DFT results

compound	space group	case	functional	average volume per atom [Å³/atom]	observed
ordered In0.25Ga0.25Al0.5P	R3m	(10-10) in-plane biaxial strain of +0.75%	MACE-MPA-0 (machine-learned potential)	22	-
ordered GaP0.25As0.75	P3m1	-	LDA	22	-
CdCl2-type nickel chloride	-	-	LDA	18	volume = 20.31 Å³/atom (diffraction)
VSnTe4	P3m1	-	PBE+D3(BJ)	27	-
GeSb2SeTe3	R3m	-	rev-vdW-DF2	29	-
Fe4CoNi3	I4/mmm	uniaxial [001] strain of +1.5%	SevenNet-0 (machine-learned potential)	11	-
ordered Sn0.125Ge0.125Si0.75	P1	-	GFN1-xTB (tight binding)	23	-
TlInAsBr	Fmmm	(100) in-plane biaxial strain of -2%	PBEsol	27	-
SrN2	I4/mmm	-	r2SCAN	15	-
SnSiTe	P4/nmm	-	r2SCAN+rVV10	25	-
CuIn	Pm-3m	-	PET-OMAD-S (machine-learned potential)	17	-
ordered In0.8Ga0.2As0.6Sb0.4	Cm	(010) in-plane biaxial strain of -1.6%	PBEsol	29	-
fluorite-type purple plague	-	uniaxial [001] strain of +1.6%	PET-OMat-S (machine-learned potential)	18	unstrained AuAl2 (Fm-3m): volume = 18.00 Å³/atom (diffraction)
α-Si3N4	P31c	-	PET-MAD-S 1.6 (machine-learned potential)	10	volume = 10.49 Å³/atom (diffraction)
Hf2ZrV	Imm2	+1% biaxial strain in the (001) plane	PET-OMat-S (machine-learned potential)	21	-
CuZn4	C2/m	-	PBE	14	-
ordered Sn0.1Si0.4Ge0.5	I-4m2	-	LDA	22	-
Ru3Ni	Immm	external pressure of 3 GPa	PBEsol	13	-
ordered Ga0.25Al0.75N	Pm	(010) in-plane biaxial strain of -2%	MACE-MPA-0+D3(BJ) (machine-learned potential)	10	-
SmKO2	P63/mmc	-	PBEsol	20	-
Ni	Fm-3m	-	PBE	11	volume = 10.94 Å³/atom (diffraction)
RuMoSi4	Cmme	-	MACE-MPA-0 (machine-learned potential)	13	-
K2TaNbO6	R3m	-	SevenNet-l3i5 (machine-learned potential)	13	-
BiVSe4	Cmmm	-	PBEsol	26	-